Calculations on Hf5Pd3 [P4/mmm, No. 123] with HSE06 hybrid DFT yield a cell volume per atom of 19.3 Å3/atom.
With r2SCAN meta-GGA, we obtain for zinc-blende CdS [F-43m] (+2% uniaxial strain along [110]) a cell volume per atom of 25.6 Å3/atom. In the lab, unstrained CdS (F-43m) shows a volume of 24.81 Å³/atom (diffraction).
Calculations on TiFeNiAl [F-43m, No. 216] with DFT-LDA yield a cell volume per atom of 11.8 Å3/atom.
Calculations on ScHf2Cu3 [P4/mmm, No. 123] with r2SCAN+SOC yield a cell volume per atom of 16.8 Å3/atom.
Calculations on SrInAlGe2 [P3m1] with r2SCAN+SOC yield a cell volume per atom of 25.0 Å3/atom.
With r2SCAN meta-GGA, we obtain for ZrNbAl4 [F-43m, No. 216] (biaxially strained by -0.5% in the (001) plane) a cell volume per atom of 16.5 Å3/atom.
Calculations on ordered CaCuSi0.5Ge0.5 [P-6m2, No. 187] with DFT (PBEsol) yield a cell volume per atom of 19.6 Å3/atom.
Calculations on LiRhNiIn [F-43m, No. 216] with MS-B86bl yield a cell volume per atom of 14.1 Å3/atom.
With SG4, we obtain for InGa4P5 [R3m] (-1% uniaxial strain along [0001]) a cell volume per atom of 20.9 Å3/atom.
With GFN1-xTB (tight binding), we obtain for GeSi2 [I-4m2, No. 119] a cell volume per atom of 22.7 Å3/atom.
With DFT (PBEsol), we obtain for Ca3HgF8 [Pm-3m] a cell volume per atom of 13.5 Å3/atom.
Calculations on AuPd4In [P3m1, No. 156] with HSE06 hybrid DFT yield a cell volume per atom of 16.5 Å3/atom.
Calculations on Zr3CN2 [P-62m, No. 189] with TM yield a cell volume per atom of 12.6 Å3/atom.
Calculations on chalcopyrite zinc germanium diarsenide with DFT (PBEsol) yield a cell volume per atom of 22.4 Å3/atom. When ZnGeAs2 (I-42d) is measured, the volume is 22.40 Å³/atom (diffraction).
Calculations on Cu4SnTe4 [I-42m, No. 121] with r2SCAN+SOC yield a cell volume per atom of 24.9 Å3/atom.
Calculations on CaSnS2 [P4/mmm, No. 123] with PET-OMAD-S (machine-learned potential) yield a cell volume per atom of 23.1 Å3/atom.
With PET-MAD-S 1.6 (machine-learned potential), we obtain for ordered PbS0.5Se0.5 [I4_1/amd, No. 141] (under 2 GPa) a cell volume per atom of 27.2 Å3/atom.
With vdW-DF-C09, we obtain for Ta3W2Cu [P4/mmm, No. 123] a cell volume per atom of 16.0 Å3/atom.
Calculations on Zr2TiTe6 [R-3, No. 148] with r2SCAN+rVV10 yield a cell volume per atom of 29.8 Å3/atom.
Calculations on ZnTl2Se4 [I-42m, No. 121] with PET-MAD-S 1.6 (machine-learned potential) yield a cell volume per atom of 28.6 Å3/atom.
With LDA+U, we obtain for W2CrSe4Te2 [P3m1, No. 156] (under uniaxial strain of -2.4% in the [0001] direction) (remark: not the ground state; doubtful) a cell volume per atom of 20.9 Å3/atom.
Calculations on Al4N3P [P-43m] (at 4 GPa) with PET-OMat-S (machine-learned potential) yield a cell volume per atom of 12.5 Å3/atom.
With PET-MAD-S 1.6 (machine-learned potential), we obtain for AgCuTl2Te4 [I-4, No. 82] a cell volume per atom of 33.2 Å3/atom.
Calculations on B19 MoIr [Pmma, No. 51] (under uniaxial strain of -2% in the [001] direction) with MACE-MPA-0 (machine-learned potential) yield a cell volume per atom of 14.7 Å3/atom. Experiment gives unstrained MoIr (Pmma) a volume of 14.64 Å³/atom (diffraction).